First-principles data

Compound  Symmetry  System  Method  Remark  Result  measured
LiGaSTe  Cc  -  GGA-PBEsol  doubtful  electron effective mass 0.27 mₑ  -
cubic BaAu  Pm-3m, No. 221  -  WC  -  density of states within about 0.2 eV of the Fermi energy 0.826 states/eV per atom; average Fermi velocity 6.113 10⁵ m/s  -
tetragonal Rb3MnO4  I-42m, No. 121  P = 2 GPa  GGA-PBEsol  -  largest on-site spin moment 1.387 μB  -
orthorhombic SrAg2GeS2Se2  P2_12_12, No. 18  -  GGA-PBEsol  -  atomic volume 23.4 Å3/atom  -
monoclinic C10H4Br2N4S4  P2_1/c, No. 14  P = 2 GPa  DFT-LDA  -  atomic volume 12.7 Å3/atom  C10H4Br2N4S4 (P21/c) at ambient pressure: volume 15.41 Å³/atom (296 K, diffraction)
antifluorite dimagnesium germanide  -  -  MACE-MPA-0 (machine-learned potential)  -  atomic volume 21.7 Å3/atom  -
triclinic Ir8Te5S7  P1, No. 1  +1.2% (001) biaxial strain  PET-MAD-S 1.6 (machine-learned potential)  -  strain energy Es 5.181 meV per atom; average in-plane stress (tensile positive) 3.491 GPa  -
Mg3S2Se  P63mc  at 2 GPa  GW (G0W0 from r2SCAN)  -  E_onset (α = 10 μm⁻¹) 6.263 eV; power reflection coefficient at 589 nm 10.83 %; refractive index at 589 nm 1.981; 589 nm extinction coefficient 0.000; refractive index at 193 nm 2.951; 193 nm extinction coefficient 0.249  -
monoclinic W2Mo2S2Te5Se  Cm, No. 8  -  HSE06+D3  -  theoretical bandgap energy 1.30 eV  -
rhombohedral Pb3SiC6  R3m, No. 160  -  r2SCAN+rVV10  -  atomic volume 14.7 Å3/atom  -
orthorhombic Cd3In2Al  Cmmm, No. 65  -1.2% (001) biaxial strain  GGA-PBEsol  -  density of states within about 0.2 eV of the Fermi energy 0.367 states/eV per atom; average in-plane stress (tensile positive) -1.262 GPa  -
chalcopyrite cadmium tin diphosphide  I-42d, No. 122  +2% (100) biaxial strain  GGA-PBEsol  -  strain energy Es 4.809 meV per atom; average in-plane stress (tensile positive) 1.570 GPa  -
Sn3Ge3Cl16  P1  +1.5% uniaxial strain along [100]  HSE  -  electron effective mass 1.34 mₑ  -
rhombohedral Pd2PtNi3  R-3m, No. 166  -  GGA-PBEsol  -  density of states within about 0.4 eV of the Fermi energy 1.577 states/eV per atom; DOS spin polarization near EF -54.48 %; largest on-site spin moment 0.785 μB  -
tetragonal Cs2RbNbOF5  I4mm, No. 107  -1% (100) biaxial strain  TM  -  density of states within about 0.2 eV of the Fermi energy 0.548 states/eV per atom  -
trigonal TiRuIr2Si5  P3m1, No. 156  -  PET-OMat-S (machine-learned potential)  -  formation energy -0.53 eV atom⁻¹  -
rhombohedral AuInSTe  R3m, No. 160  -  optB88-vdW  -  density of states within about 0.2 eV of the Fermi energy 0.385 states/eV per atom; elastic tensor component C11 62.60 GPa; elastic tensor component C12 53.31 GPa; elastic tensor component C13 41.82 GPa; elastic tensor component C33 59.22 GPa; elastic tensor component C44 -1.33 GPa  -
orthorhombic MgPbS2  Pmc2_1, No. 26  -  GGA-PBEsol  without LO-TO splitting  highest optical phonon frequency at Γ 355 cm⁻¹  -
B2 PdAl  -  +1.6% (001) biaxial strain  optB88-vdW  -  theoretical bandgap energy 0.00 eV  -
monoclinic diyttrium trisulfide  P2_1/m, No. 11  -  SOGGA  -  atomic volume 23.7 Å3/atom  -
CuAu-ordered InGaP2  P-4m2  -  r²SCAN  -  electron effective mass 0.11 mₑ  InGaP2 (alloy, F-43m): electron mass 0.092 m_e (film, optically detected cyclotron resonance)
monoclinic Rh6Pt  C2/m, No. 12  -  PET-OMat-S (machine-learned potential)  -  lowest zone-center optical phonon frequency (negative if imaginary) 125.7 cm⁻¹  -
tetragonal MnFeAu4Zn2  P4/mmm, No. 123  -  PET-OMat-S (machine-learned potential)  -  Voigt–Reuss–Hill shear modulus 20.36 GPa; Young's modulus (Voigt–Reuss–Hill average) 57.78 GPa; elastic tensor component C11 176.2 GPa; elastic tensor component C12 63.91 GPa; elastic tensor component C13 117.6 GPa; elastic tensor component C33 121.1 GPa  -
tetragonal NbFe6Ir  P4/mmm, No. 123  -  r2SCAN+SOC  -  net spin moment 1.86 μ_B/atom  -
CrAl  Fd-3m  -  r2SCAN+rVV10  -  atomic volume 13.7 Å3/atom  -
monoclinic Au4Si2TeSe5  Cm, No. 8  -  GGA-PBEsol  -  bulk elastic modulus 25 GPa  -
orthorhombic copper germanium selenide  -  -  PET-OMat-S (machine-learned potential)  -  formation energy -0.24 eV atom⁻¹  formation enthalpy -173.9 kJ/mol, or -0.3004 eV/atom (298 K, EMF)
orthorhombic Pt3Co3Al2  Pmmm, No. 47  -  r2SCAN+rVV10  doubtful: it includes the strain energy of another functional's geometry  formation energy -0.50 eV atom⁻¹  -
trigonal CaTiSeO6  P-31c, No. 163  -  r²SCAN  -  electron effective mass 1.13 mₑ  -
tetragonal La2Pd4Al3Si  P-4m2, No. 115  -  optB86b-vdW  doubtful  density of states within about 0.2 eV of the Fermi energy 0.629 states/eV per atom  -
tetragonal Zr2Ir3CuSi4  P-4m2, No. 115  +1% (001) biaxial strain  r2SCAN+SOC  -  density of states within about 0.2 eV of the Fermi energy 0.388 states/eV per atom  -
monoclinic Hf4TeSe3  C2, No. 5  -  PET-MAD-S 1.6 (machine-learned potential)  -  atomic volume 20.4 Å3/atom  -